InAlAsSb in Pmm2, -1% biaxial strain in the (001) plane by DFT-PBE → lowest optical phonon at the zone centre (negative if imaginary) 56.30 cm⁻¹
cubic cadmium fluoride by DFT (r2SCAN) → computed band gap 3.80 eV [lab value: optical gap 8.0 eV (reflection spectroscopy)]
CuBiSeCl2 in Cmcm by rev-vdW-DF2 → electron effective mass 0.36 m_e
Sr2HfZrO6 in Fm-3m by DFT-PBEsol → lattice constant a 8.230 Å, density 6.447 g/cm³, mean distance to the nearest neighbour 2.222 Å